ordered Cd₀.₂₅Zn₀.₇₅S₀.₈₇₅Se₀.₁₂₅ in P3m1, #156, +0.8% (0001) biaxial strain; Stillinger-Weber (force field); elastic strain energy 1.225 meV/atom; half-trace of the in-plane stress tensor (compression negative) 1.149 GPa
Mg₂CdPAs in P3m1, #156, +2.4% (0001) biaxial strain; PBE (remark: without LO-TO splitting); ω_max(Γ) 261 cm⁻¹
Pb₂ZrNbO₆ in P4mm, #99; TPSS (remark: doubtful: it includes the strain energy of another functional's geometry); relative energy vs. the Fm3̄m polymorph -10.60 meV/atom
α-quartz SiO₂ in P3₁21, #152, -0.5% (0001) biaxial strain; PBE+D3(BJ); me* 0.49 m₀ [observed: SiO2 (amorphous): electron mass = 0.5 m_e (film, tunnelling effective mass, thermally grown thin oxide, Fowler-Nordheim tunnelling)]
α-AlAsO₄; PBEsol; calculated minimum direct band gap 4.021 eV
RbF in Fm3̄m, #225, +1% uniaxial strain parallel to [110]; PBE; V/N 23.0 Å³/atom [observed: unstrained RbF (Fm-3m): volume = 22.43 Å³/atom (diffraction)]
GaB₅N₃P₃ in P3m1, #156, pressure: 4.5 GPa; optB88-vdW; density of states within about 0.4 eV of the Fermi energy 0.098 states/eV per atom
Cu₃Cd₃P₄ in P4̄3m, #215; PET-OMAD-S (machine-learned potential) (remark: without LO-TO splitting); ω_max(Γ) 317 cm⁻¹
Cu₃In₅Sn₃Sb in Amm2, #38; PBEsol; longest In–X distance (X = first-shell neighbor) 3.552 Å
MgFeO₂ in Pmmm, #47; PBEsol; largest atomic spin magnetic moment 3.370 μB
Na₂AgAsI₆ in Fm3̄m, #225, pressure: 2 GPa; PET-OMAD-S (machine-learned potential); V/N 34.9 Å³/atom
Er₅Co₂Al₂ in Pbam, #55; PBE; a-axis length 6.980 Å; b lattice parameter 13.79 Å; lattice parameter c 4.108 Å